Volume: calculated and measured

VPd2 (Immm). Calculations give 13.85 Å³/atom with GGA-PBEsol, 14.43 Å³/atom with r²SCAN, 14.46 Å³/atom with GGA-PBE, 14.54 Å³/atom with SevenNet-l3i5 (machine-learned potential) and 13.51 Å³/atom with LDA. Experiment gives 14.18 Å³/atom (diffraction).

NiAs-type CrSe (P63/mmc). Calculations give 19.25 Å³/atom with r²SCAN and 19 Å³/atom with r²SCAN+rVV10. In the lab it is 17.69 Å³/atom (diffraction).

AgBr (Fm-3m). Calculations give 24.07 Å³/atom with PBE+rVV10L, 21.8 Å³/atom with LDA, 25.32 Å³/atom with GGA-PBE, 24.88 Å³/atom with PET-OMat-S (machine-learned potential) and 23.77 Å³/atom with r²SCAN+D4. Experiment gives 24.07 Å³/atom (diffraction) and 24.04 Å³/atom (diffraction).

C2H2CdIN3S (Pbcn). Calculations give 16.28 Å³/atom with r²SCAN+rVV10. In the lab it is 16.57 Å³/atom (293 K, diffraction).

Ba4Ag3Ge20 (Pm-3n). Calculations give 23.97 Å³/atom with HSE06, 22.62 Å³/atom with LDA, 24.65 Å³/atom with GGA-PBE, 25.44 Å³/atom with LAK and 23.36 Å³/atom with GGA-PBEsol. Measurements give 23.59 Å³/atom (diffraction).

CsHgAsS3 (P21/c). Calculations give 29.27 Å³/atom with r²SCAN+rVV10. In the lab it is 29.06 Å³/atom (296 K, diffraction).

C12H8IN3 (P-1). Calculations give 10.94 Å³/atom with r²SCAN+rVV10. Experiment gives 11.20 Å³/atom (123 K, diffraction).

NaC6H3O5N2·H2O (C2). Calculations give 9.71 Å³/atom with r²SCAN+rVV10. Measurements give 10.05 Å³/atom (203 K, diffraction).